Calculated properties

Task: estimate the GGA-PBE result for ordered PtIrSi₀.₅Ge₁.₅ [Pm, no. 6] (lattice parameters set to Pt₂Ni₂SiGe₃ values).
Answer: density of states within about 0.2 eV of the Fermi level 0.152 states/eV per atom

Experimentally, GaN (P63mc) has a volume of 11.52 Å³/atom (diffraction).
Task: estimate the rVV10 result for gallium nitride (GaN) [P6₃/mmc, no. 194].
Answer: volume 16.0 Å³ per atom

Task: estimate the GGA-PBE result for Ba₄PbTi₅O₁₅ [P4/mmm, no. 123].
Answer: volume 12.9 Å³ per atom

Task: estimate the GGA-PBEsol result for Sn₂Pb₃Si₃ [P3m1, no. 156] (under 2 GPa).
Answer: volume 29.2 Å³ per atom